Calculated properties

## zinc-blende ZnSe (110), 9.8 Å thick film
Stillinger-Weber (force field) results
γ_surf: 1.0 J/m2
lab value: surface energy = 0.6 J/m² ((110) face, fracture energy, fracture experiments)

## GaMg2Be9 (P-62m)
DFT-PBE results
remark: doubtful: it includes the strain energy of another functional's geometry
enthalpy of mixing ΔH_mix from the P-6m2 end members Be3Mg and Be3Ga: -57.59 meV per atom

## sodium iodide (Fm-3m)
DFT-PBE results
volume per atom: 35 Å3/atom
lab value: volume = 33.90 Å³/atom (diffraction)

## CdSe, (10-10) film, about 8 Å thick, with Te for the outermost Se
hybrid DFT (HSE06) results
conduction band minimum below the vacuum level: 3.8 eV

## CSi3 (P3m1)
DFT-PBEsol results
density of states N(E) averaged over approximately E_F ± 0.2 eV: 0.246 states/eV per atom
Fermi velocity averaged over the Fermi surface: 5.516 10⁵ m/s

## ReHgO3 (Pm-3m)
DFT-PBE results
B_0: 214 GPa

## Cu3Mg (R-3m)
DFT-PBEsol results
density of states N(E) averaged over approximately E_F ± 0.2 eV: 0.297 states/eV per atom
Fermi velocity averaged over the Fermi surface: 9.895 10⁵ m/s

## NbTaScYO8 (P2)
SevenNet-0+D3(BJ) (machine-learned potential) results
transverse acoustic velocity v_T in polycrystalline form: 2.775 km s⁻¹
Debye temperature (elastic): 400.9 K

## Rb2SiF6 (Fm-3m)
DFT (r2SCAN) results
volume per atom: 16 Å3/atom

## Ga2In2SbP3 (R3m)
PET-MAD-S 1.6 (machine-learned potential) results
VRH shear modulus G: 30.82 GPa
aggregate Young's modulus Y (VRH): 79.04 GPa
stiffness matrix element C11: 99.58 GPa
stiffness matrix element C12: 38.56 GPa
stiffness matrix element C13: 35.28 GPa
stiffness matrix element C33: 130.3 GPa

## NbV2Te6 (C2/m)
DFT-PBEsol results
volumetric mass density: 7.344 g/cm^3
mean nearest-neighbor separation: 2.637 Å
lattice constant a: 14.39 Å
b: 3.539 Å
length of lattice vector c: 9.164 Å
angle between the a and c axes of the conventional cell: 111.4 °

## rock-salt CaSe (Fm-3m)
DFT (LDA) results
volume per atom: 25 Å3/atom

## SnZrS4 (Imma)
DFT-PBEsol results
remark: doubtful: it includes the strain energy of another functional's geometry
E_f: -1.0 eV per atom

## Ga2InP2As (Cm), neutral Ga-on-In antisite, 30-atom cell, from the pure elements
DFT-PBEsol results
energy of formation: -0.3 eV

## ZnMnCl4 (C2/m), freestanding sheet, 1 ML
rVV10 results
IP: 6.4 eV

## ZrTiNbN3 (P3m1), (11-20) surface, 7.7 Å film
DFT-PBEsol results
density of states N(E) averaged over approximately E_F ± 0.2 eV: 0.503 states/eV per atom

## VNb3O8 (Immm)
HSEsol results
total magnetic moment per atom: 0.3 μB per atom

## AgLaSb2 (P4/nmm), neutral lanthanum-site vacancy (V_La), 32-atom host supercell
DFT-PBEsol results
density of states N(E) averaged over approximately E_F ± 0.4 eV: 0.440 states/eV per atom

## AlB3N4, freestanding sheet
DFT (r2SCAN) results
IP: 5.8 eV

## PdPt3Si2 (C222), silver replacing palladium (Ag_Pd), substituted fraction x = 1/4
DFT-PBE results
density of states N(E) averaged over approximately E_F ± 0.4 eV: 0.320 states/eV per atom

## diamond cubic elemental silicon (001) (Fd-3m), 16.3 Å thick hydrogen-passivated film
HSE06@PBE results
IP: 5.2 eV

## PbSi2Ge3 (P3m1), under +0.75% of biaxial strain in the (0001) plane ({111} on the underlying cubic axes)
WC results
density of states N(E) averaged over approximately E_F ± 0.4 eV: 0.143 states/eV per atom

## Sn2S3Se (C2/m), As substituting for S (site 2 of 3), 8.33% As
PBE+D3(BJ) results
remark: doubtful
net μ_spin per cell: 0.113 μ_B
largest atomic spin magnetic moment: 0.029 μ_B

## boron nitride (P-6m2), freestanding sheet, 2 monolayers
revPBE results
remark: doubtful: it includes the strain energy of another functional's geometry
cleavage energy: -0.2 J/m2